{"compound": "NaCl-type DyAs", "method": "DFT (PBE)", "remark": "4f levels left out", "theoretical energy band gap [eV]": 0.00}
{"compound": "huntite-type GdFe₃B₄O₁₂", "method": "revPBE+D3", "remark": "D3 may have made this false", "theoretical energy band gap [eV]": 1.09}
{"compound": "Ga₅Ba₄LiSe₁₂", "space_group": "P4̄2₁c", "method": "vdW-DF3-opt2", "theoretical energy band gap [eV]": 1.73}
{"compound": "chalcopyrite SnCdP₂", "space_group": "I4̄2d", "system": "geometry from r2SCAN plus rVV10 nonlocal correlation", "method": "QSGW with the vertex", "theoretical energy band gap [eV]": 1.20, "observed": "band gap 1.17 eV"}